Calculated properties

CaNb2O6 (C2/m)
functional: DFT-PBE
volumetric mass density: 4.19 g cm⁻³
E_compound − E_competing phases: -40 meV per atom
atomisation energy per atom: 6.72 eV/atom
expt.: CaNb2O6 (Pbcn): density 4.72 g/cm³

BiSiTe₃ (R3̄, No. 148)
functional: DFT-r2SCAN
electron effective mass: 0.17 m_0

CrGaCu₂O₄ (P3̄m1, No. 164)
functional: DFT-HSE06
theoretical direct band gap: 2.98 eV
expt.: CrGaCu2O4 (alloy, 3-layer polytype, R-3m): smallest direct gap 3.13 eV (film, 300 K, transmittance)

HgCaCl₄ (P4/nbm, No. 125)
functional: r2SCAN+rVV10
highest value of the Brillouin figure n⁷p²/(ρv): 159 10⁻⁹ m² s/kg
pressure derivative of the average refractive index (dn/dP): 9.95 10⁻³ per GPa
largest stress-optical coefficient: 11.64 per TPa
max. AOFM for longitudinal acoustic waves: 4.34 10⁻¹⁵ s³/kg

Al₄Ba₃Ge₄ (Immm, No. 71)
functional: DFT-r2SCAN
volumetric mass density: 4.76 g cm⁻³
atomisation energy per atom: 3.71 eV/atom
density of states at the Fermi level: 0.378 per eV per atom

AuNa₃S₂ (R3̄c, No. 167)
functional: DFT-r2SCAN
optical permittivity ε_opt: 4.04

Cr2BeB3 (P63/mmc)
functional: the learned potential PET-OMATPES, at its own relaxed structure and not DFT's
volume V after geometry optimisation with a machine-learned force field: 7.36 Å3/atom
MLFF-predicted E_form after MLFF relaxation: -0.208 eV/atom
MLIP energy above competing phases (MLIP-relaxed structures): 196 meV per atom

AgY (Cmcm, No. 63)
functional: r2SCAN+rVV10
majority-minus-minority spin polarisation of the current: 0.0 %
√⟨v_F²⟩: 3.68 10⁵ m/s
lowest intraband plasma frequency over all polarization directions: 3.43 eV
ρλ product: 14.9 10⁻¹⁶ Ω m²
ρ × λ (best axis): 13.6 10⁻¹⁶ Ω m²
product of bulk resistivity and mean free path along the least favourable axis: 16.6 10⁻¹⁶ Ω m²

lithium metatitanate (Imm2, No. 44), temperature: 300
functional: Boltzmann equation in PBEsol
directionally averaged lattice thermal conductivity κl at 300 K from the phonon BTE with PBEsol force constants: 9.35 W m-1 K-1
lattice thermal conductivity along the least conductive direction at 300 K (BTE, PBEsol): 5.62 W m-1 K-1
max/min anisotropy ratio of κ_lat at 300 K from Boltzmann transport calculations using the PBEsol functional: 2.34
average phonon linewidth-to-frequency ratio at 300 K from the Boltzmann transport equation with PBEsol: 3.9 %
fraction of lattice thermal conductivity due to wave-like tunneling at 300 K from the Boltzmann transport equation with PBEsol: 7 %
expt.: Li2TiO3 (C2/c): thermal conductivity 3 W/(m K) (polycrystal, 300 K, laser flash diffusivity and heat capacity)

Bi₃BeZr₅ (P6₃/mcm, No. 193)
functional: a learned potential, quasi-harmonic to first order, on a structure that the potential relaxed and DFT didn't
coefficient of linear thermal expansion parallel to c at 300 K (machine learning force field): 10.8 ×10⁻⁶ K⁻¹

L10 HgZr (P4/mmm, No. 123)
functional: isotropic Eliashberg theory in PBEsol
superconducting critical temperature Tc from the isotropic Eliashberg equations: 0.7 K

BiHgNa₂ (Fm3̄m, No. 225)
functional: r2SCAN+rVV10
formation energy from the elements: -0.31 eV/atom